Simulation summary

When FeRe3O12 in Fd-3 is calculated with r2SCAN+U (remark: the magnetic order is undecided), the magnetization M is 0.31 μ_B/atom.

We ran r2SCAN meta-GGA on RbBiO2 in C2/c and found that its cell volume per atom is 21.4 Å³ per atom.

We ran r2SCAN meta-GGA on protactinium carbide in Fm-3m and found that its compression modulus is 180 GPa.

When RbUO3 in Pm-3m is calculated with r2SCAN meta-GGA, the volumetric mass density is 7.59 g/cm^3, the ΔE vs. competing phases is -65 meV per atom and the crystal binding energy relative to isolated atoms is 6.13 eV per atom.

We ran HSE06 hybrid DFT on Zn2AsI in I-42d and found that its theoretical energy gap is 2.30 eV.

We ran r2SCAN meta-GGA on CaMnCoB6 in Imm2 and found that its largest site-resolved magnetic moment is 1.78 μB, its μ0M is 0.00 T, its modulus of the electron spin polarization P(EF) is 0.0 % and its ferromagnetic stabilization energy relative to the lowest competing magnetic order is -40 meV per magnetic atom.

We ran r2SCAN meta-GGA on Sc8Ru3Rh3Si2 in Pm-3m and found that its enthalpy of formation is -0.80 eV per atom.

We ran PBEsol+U+V on NbTeI3 in P2/c (element: Nb) and found that its mean linear-response U is 3.36 eV, its average metal–ligand intersite Hubbard V from linear response is 0.24 eV and its d-projected weight at the valence-band maximum (VBM) within PBEsol+U+V is 29 %.

We ran DFT (PBE) on NdRh2Si2 in I4/mmm and found that its cell volume per atom is 17.2 Å³ per atom. Experiment gives NdRh2Si2 (I4/mmm) a volume of 16.48 Å³/atom (diffraction).

We ran r2SCAN meta-GGA on Ni3CuBe2Si2 in P-4m2 and found that its enthalpy of formation is -0.39 eV per atom.

When NaInTe2 in I-42d is calculated with HSE06 hybrid DFT, the theoretical Eg^dir is 2.12 eV.

When MoBr2F in Pmmn is calculated with r2SCAN+rVV10, the theoretical energy gap is 1.82 eV.

When SrHgO2 in R-3m is calculated with r2SCAN meta-GGA, the volumetric mass density is 6.58 g/cm^3, the ΔE vs. competing phases is -161 meV per atom and the crystal binding energy relative to isolated atoms is 3.84 eV per atom.

When BaSnBi2 in P4/mmm is calculated with r2SCAN meta-GGA, the cell volume per atom is 33.2 Å³ per atom.

We ran the learned potential PET-MAD (on structures that it relaxed and DFT didn't) on Hf3ZrN4 in P-6m2 (ion: Cu, by: interstitial) and found that its Cu interstitial migration barrier (MLIP) is 0.86 eV and its energy barrier for interstitial copper migration in three dimensions from a machine-learned interatomic potential is 1.91 eV.

When KCu2VS4 in Ama2 is calculated with r2SCAN meta-GGA, the enthalpy of formation is -0.97 eV per atom.

We ran HSE06 hybrid DFT on TlNbTeO6 in Ima2 and found that its magnetization M is 0.00 μ_B/atom.

When AuTlSb in Pnma is calculated with r2SCAN meta-GGA, the volumetric mass density is 10.84 g/cm^3, the ΔE vs. competing phases is 84 meV per atom, the crystal binding energy relative to isolated atoms is 2.72 eV per atom and the N(EF) is 0.41 per eV per atom.

We ran r2SCAN+rVV10 on NaReOCl4 in P1 and found that its magnetization M is 0.00 μ_B/atom.

When bismuth chromite in C2 is calculated with r2SCAN+U, the volumetric mass density is 6.92 g/cm^3 and the ΔE vs. competing phases is 255 meV per atom. In experiments on BiCrO3 (perovskite, C2/c), the density is 8.715 g/cm³ (from unit-cell volume).

We ran HSE06 hybrid DFT on LiRaSF in P4/nmm and found that its theoretical Eg^dir is 4.73 eV, its volumetric mass density is 5.58 g/cm^3 and its ΔE vs. competing phases is 42 meV per atom.

When RbNaO in P4/nmm is calculated with HSE06 hybrid DFT, the theoretical energy gap is 3.68 eV.

We ran r2SCAN+rVV10 on PrMg5Sb4 in P-3m1 (remark: 4f moments left out) and found that its magnetization M is 0.00 μ_B/atom.

When LiSbSe2 in P-3m1 is calculated with r2SCAN meta-GGA, the volumetric mass density is 5.08 g/cm^3, the ΔE vs. competing phases is 41 meV per atom and the crystal binding energy relative to isolated atoms is 2.97 eV per atom.

We ran HSE06 hybrid DFT on NaScS2 in R-3m and found that its theoretical energy gap is 2.74 eV.

When U3Pt2Si4 in P-62m (non-spin-polarized) is calculated with r2SCAN meta-GGA, the enthalpy of formation is -0.55 eV per atom.

We ran DFT (PBE) on Ba3InS4Cl in I4/mcm and found that its theoretical Eg^dir is 2.90 eV.

When Sr2MgIF5 in C2/m is calculated with r2SCAN meta-GGA, the volumetric mass density is 4.33 g/cm^3 and the crystal binding energy relative to isolated atoms is 4.85 eV per atom.

When diyttrium tritelluride in Immm is calculated with r2SCAN meta-GGA, the enthalpy of formation is -1.60 eV per atom.

When KPtGa2 in R-3m is calculated with r2SCAN+rVV10, the magnetization M is 0.00 μ_B/atom.

We ran r2SCAN meta-GGA on CsFeH3 in P63/mmc and found that its volumetric mass density is 3.94 g/cm^3, its ΔE vs. competing phases is 52 meV per atom, its crystal binding energy relative to isolated atoms is 2.57 eV per atom and its N(EF) is 0.31 per eV per atom.

When K2IrAs2 in Amm2 is calculated with DFT (PBE), the cell volume per atom is 28.1 Å³ per atom.